DFT results

* tin diselenide (SnSe<sub>2</sub>) [No. 164], keeping the SnS<sub>2</sub> lattice: r2SCAN+D3(BJ) mean nearest-neighbor separation 2.655 Å, mean Se-site bond distance (CN = 3) 2.655 Å
* C6H14O5 [C2], at 3 GPa: HSE06+D3(BJ) (remark: without LO-TO splitting) highest Γ-point phonon frequency 3420 cm-1
* Ba<sub>3</sub>RuO<sub>6</sub> [No. 12]: PBEsol+DMFT largest persistent d-electron local moment in the paramagnet 1.488 μ_B, maximum short-time (τ = 0) d-shell moment 2.126 μ_B
* MgHgZn<sub>2</sub>Te<sub>4</sub> [No. 39]: DFT-HSE06 atomic volume 31.6 Å³ per atom
* Mg<sub>2</sub>InVO<sub>6</sub> [No. 146]: DFT-PBEsol formation energy -2.36 eV atom⁻¹
* MnFe5Ni2 [P4/mmm]: DFT-r2SCAN formation energy 0.03 eV atom⁻¹
* rock-salt GeSe [Fm-3m], at 2 GPa: r2SCAN+rVV10 atomic volume 21.2 Å³ per atom [experiment: GeSe (Pnma) at ambient pressure: volume 22.57 Å³/atom (diffraction)]
* indium(III) chloride (InCl<sub>3</sub>), 2D sheet, keeping the InBr<sub>3</sub> lattice: DFT-HSE06 CBM effective mass 0.70 mₑ
* MoNi5Si6 [P4mm]: mBEEF formation energy -0.35 eV atom⁻¹
* Ca3IrO6 [Fm-3m]: SCAN (remark: doubtful: a missing or small moment may come from starting with too little spin, or none) DOS within ~0.2 eV of E<sub>F</sub> 0.664 states/eV per atom, maximum site-projected spin moment 0.000 μ_B
* Sr2PdGa3 [P-6m2]: DFT-r2SCAN formation energy -0.64 eV atom⁻¹
* Cr<sub>3</sub>Rh<sub>4</sub> [No. 139], under biaxial strain of -3% in the (001) plane: DFT-r2SCAN strain component in the direction normal to (001) 3.084 %
* CrPt<sub>12</sub>Zn<sub>3</sub> [No. 123], under biaxial strain of -1.5% in the (001) plane: DFT-r2SCAN a-axis lattice constant 3.837 Å, cell parameter along the c axis 15.85 Å, ρ<sub>calc</sub> 18.43 g/cm^3, mean nearest-neighbor separation 2.713 Å, minimum distance from Zn to its nearest neighbors 2.713 Å, maximum first-shell Zn–neighbour separation r<sub>max</sub> 2.790 Å
* HgMn<sub>6</sub>Se<sub>7</sub> [No. 119]: MS1 maximum site-projected spin moment 4.514 μ_B
* Sr2VO3 [C2/m]: DFT-PBEsol Debye temperature from elastic constants 508.2 K
* Si<sub>2</sub>H<sub>7</sub>NS [No. 9], under biaxial strain of +1.5% in the (001) plane: rVV10 strain energy E<sub>s</sub> 0.573 meV/atom, avg. in-plane stress (+ = tension) 0.465 GPa